First-principles data

crystal, space group, theory, remark, result, measured
W2RhAl3, "R-3m, rhombohedral", SevenNet-0 (machine-learned potential), -, bulk modulus 203 GPa, -
RuAgCo, P3m1, PET-OMat-S (machine-learned potential), -, elastic constant C44 47.02 GPa; Poisson's ratio (Hill average) 0.302; longitudinal speed of sound in a polycrystal 4.927 km/s; transverse speed of sound in a polycrystal 2.622 km/s; elastic Debye temperature 359.5 K, -
CuS2C2O6F6, "P-1, triclinic", r2SCAN+D3(BJ), -, lattice constant a 4.729 Å; lattice constant b 4.872 Å; lattice constant c 10.52 Å; density 2.885 g/cm³; mean distance to the nearest neighbour 1.427 Å; shortest distance from S to its first shell of neighbours 1.433 Å, "a = 4.99 Å (synchrotron X-ray powder diffraction, on the paper's own axes)"
Zr4Pt4SiGe3, "Pm, monoclinic", AM05, doubtful: it includes the strain energy of another functional's geometry, energy of formation -1.11 eV per atom, -